DFT results

Crystal & Symmetry & System & Method & Remark & Calculated band gap [eV] & measured \\
\hline
Si7C & Pm, monoclinic & +2% biaxial strain in the (100) plane & GFN1-xTB (tight binding) & - & 0.00 & - \\
Br3F & Cmc21 & - & r²SCAN & - & 1.98 & - \\
YbPt5 & P6/mmm, hexagonal & - & revTPSS & 4f levels left out & 0.00 & - \\
AgGaSe2 & P-4m2 & - & HSE & - & 0.94 & AgGaSe2 (I-42d): band gap = 1.83 eV (direct) \\
sulfur & C2/c, monoclinic & at 6 GPa & r²SCAN+D3(BJ) & - & 1.93 & S (orthorhombic, Fddd) at ambient pressure: band gap = 2.6 eV \\
sodium selenide & Cmcm, orthorhombic & on the lattice of Ag2Se & HSE & - & 2.67 & - \\
Al3BAs3Sb & Amm2, orthorhombic & on the lattice of Al3BP3Sb & HSE & - & 1.26 & - \\
palmierite-type Ba3Nb2O8 & R-3m & - & M08-SO & - & 8.23 & - \\
Fe6Si & R-3m, rhombohedral & no spin & rSCAN & - & 0.00 & - \\
Sr5Bi2OTe & P4/mmm & - & r²SCAN+rVV10 & - & 1.12 & - \\
TaVSi6C8 & Pm, monoclinic & - & optB88-vdW & - & 0.00 & - \\
V4ZnAlC2 & P-6m2 & - & HISS & - & 0.00 & - \\
Cu3InO6 & Cmmm, orthorhombic & - & HSE & doubtful & 0.87 & - \\
ZrV3O6 & R-3, rhombohedral & - & HSE & doubtful: the run may have ended in a false, metastable or unconverged electronic or spin state & 2.35 & - \\
SrCa2Cr3Ni3P6 & F222, orthorhombic & at 6 GPa & GGA-PBEsol & - & 0.00 & - \\
Ru5Pt4 & I4/mmm & +3% uniaxial strain along [110] & r²SCAN+SOC & - & 0.00 & - \\
D019 Ti3In & P63/mmc, hexagonal & +0.5% uniaxial strain along [1-100] & r²SCAN & - & 0.00 & - \\
C12H28NiP2Se4 & P21/c & at 3 GPa & DD-RSH-CAM & - & 5.34 & - \\
Mn8Sn & I4/mmm & -1% uniaxial strain along [001] & HSE & - & 0.00 & - \\
Ti6AgSe8 & R-3 & - & HSE & - & 0.00 & - \\
Zn3CdSn4As6Sb2 & P1, triclinic & - & HSEsol & - & 0.29 & - \\
C6H16Cu2N2O12 & P-1, triclinic & - & r²SCAN+rVV10 & - & 0.48 & - \\
magnesium zirconate & P4mm, tetragonal & - & r²SCAN & - & 2.85 & - \\
KBaP & F-43m, cubic & - & HSE & - & 1.79 & - \\
Ta3Re4Si & Pmmm & on the lattice of V3Re4Si & HSE & - & 0.00 & - \\
TeO3 & R-3c & - & LDA & - & 1.43 & band gap = 3.25 eV (VF3-type rhombohedral (phase I, beta-TeO3), powder) \\
In3As2Sb & P-3m1 & +2.4% uniaxial strain along [0001] & r²SCAN & - & 0.00 & - \\
In2B2NAs3 & Amm2, orthorhombic & - & BLYP & - & 0.00 & - \\
C10H11NTe & P-1, triclinic & at 4 GPa & optPBE-vdW & - & 2.42 & - \\
MgRh4CoGa2 & P4/mmm, tetragonal & - & HISS & - & 0.00 & - \\
VNbTaO6 & P42nm, tetragonal & spins ferromagnetic & optPBE-vdW & - & 0.00 & - \\
ZnSnCl6 & P312 & - & N12-SX & - & 2.60 & - \\